DFT results

crystal	symmetry	case	functional	result	experimental value
ScSbTe3	R3m, no. 160	start: r²SCAN, carriers: holes	G0W0 from r²SCAN, with spin-orbit coupling where it matters, averaged at 300 K, over all directions	direction-averaged hole mass from G0W0 0.27 m₀	-
CsBaBi	Pnma, no. 62	-	r2SCAN	G 7 GPa; E-modulus 19 GPa	-
SnO2 (stannic oxide)	C2/m, no. 12	-	r2SCAN	volume per atom 12.5 Å³/atom	SnO2 (P42/mnm): volume = 11.91 Å³/atom (diffraction)
KBa4Bi3O	I4/mcm, no. 140	-	HSE06	calculated band-gap energy 1.31 eV	-
Sr3LaBi3	P2_13, no. 198	temperature: 600, bands: hse06, carriers: electrons, doping: 19	perturbation theory (r²SCAN)	clamped-ion permittivity ε∞ used for AMSET transport calculations 12.4	-
Ge5Te4Se	R3m	(10-14) surface	r²SCAN+rVV10	γ_surf 0.46 J m-2	-
K4Tl4Al6Si6O24ClF	P23, no. 195	-	r2SCAN	volume per atom 17.5 Å³/atom	-
NaZnSnBi (031) surface	P2_12_12_1, no. 19	-	r2SCAN	γ_surf 0.44 J m-2	-